Calculated properties

Ba2LuMn4O8 (space group Cmmm, #65) by DFT (r2SCAN) → magnetic moment 1.19 μB/atom
Au3Zn (space group Pm-3m, #221) by DFT-PBE → volume 17.3 Å³/atom [lab value: Au3Zn (Cmce): volume 16.26 Å³/atom (diffraction)]
corundum-type In2S3 by PBE0 → theoretical band gap 1.86 eV [lab value: In2S3 (β, I41/amd): band gap 2.0 eV]
ScPtZn (space group Cmcm, #63) by r²SCAN+rVV10 → density of states within about 0.2 eV of the Fermi level 0.458 states/eV per atom
NiB3C (space group P2_1/c, #14) by DFT-PBE → magnetic moment 0.00 μB/atom
MgZn2S3 (space group Cm, #8), atomic ordering with Cm symmetry by MACE-MPA-0 (machine-learned potential) → volume 21.2 Å³/atom
Ti3Nb2C2N3 (space group R3m), +0.75% biaxial strain in the (0001) plane by DFT-PBE → volume 10.4 Å³/atom
NbSi3C4 (space group P-4m2, #115) by GFN1-xTB (tight binding) (remark: without LO-TO splitting) → highest zone-center phonon 755 cm-1
T2-phase NaNbO3, biaxial ε∥ = +0.5%, (100) plane by DFT (LDA) → theoretical smallest direct gap 1.836 eV [lab value: unstrained NaNbO3 (Pbcm): smallest direct gap 4.45 eV (295 K, spectroscopic ellipsometry)]
CaPdF6 (space group R-3, #148), biaxial ε∥ = -1%, (0001) plane by DFT-PBEsol → energy relative to the unstrained cell 0.643 meV/atom, mean in-plane stress, positive in tension -0.212 GPa
Ti3PdSi4 (space group Pm) by MACE-MPA-0 (machine-learned potential) → bulk modulus 123 GPa
InGa6Sb7 (space group Imm2), +1.5% uniaxial strain along [010] by r²SCAN+D3(BJ) → volume 29.5 Å³/atom
face-centered cubic Ir by GFN1-xTB (tight binding) → longitudinal speed of sound in a polycrystal 4.121 km/s, transverse speed of sound in a polycrystal 2.265 km/s, elastic Debye temperature 303.1 K [lab value: longitudinal speed of sound 5380 m/s (fcc, 293 K), transverse speed of sound 3050 m/s (fcc), Debye temperature 425 K (fcc, 0 K)]
ordered Hg0.5Zn0.5Te (space group P6_3mc, #186) by MACE-MPA-0+D3(BJ) (machine-learned potential) → bulk modulus 45 GPa
BaSr2Nb3O9 (space group P4/mmm), +2.4% biaxial strain in the (110) plane, other dimensions held by SCAN → density of states within about 0.4 eV of the Fermi level 0.261 states/eV per atom
RuNiAl2 (space group P4/mmm, #123), biaxial ε∥ = -1.6%, (001) plane by DFT-PBE → volume 12.7 Å³/atom
SnSi5C6 (space group P3m1, #156) by PET-OMat-S (machine-learned potential) (remark: without LO-TO splitting) → highest zone-center phonon 921 cm-1
YSc4Al2N7 (space group I4mm, #107), biaxial ε∥ = -0.8%, (100) plane by SevenNet-l3i5 (machine-learned potential) → energy relative to the unstrained cell 1.642 meV/atom, mean in-plane stress, positive in tension -2.922 GPa
Ti3Hf2CrN6 (space group P-6, #174) by MACE-MPA-0 (machine-learned potential) → formation energy -1.22 eV/atom
CrF3 (space group R-3c, #167), in the MoF3 lattice by DFT-PBEsol → magnetic moment 0.00 μB/atom
Re2MoO9 (space group P4/mmm, #123) by DFT-PBE → density of states within about 0.4 eV of the Fermi level 0.174 states/eV per atom
Pt2InSb (space group Pmn2_1, #31) by PET-OMAD-S (machine-learned potential) → lowest optical phonon at the zone centre (negative if imaginary) 63.35 cm⁻¹
NiSe (space group P4_2/mmc, #131), +3% uniaxial deformation along [001], cell otherwise fixed by DFT (r2SCAN) → mean distance to the nearest neighbour 2.344 Å, shortest distance from Ni to its first shell of neighbours 2.344 Å, longest distance from Ni to its first shell of neighbours 2.344 Å
GaSb3SeTe5 (space group Pm, #6) by PET-OMat-S+D3(BJ) (machine-learned potential) → formation energy -0.17 eV/atom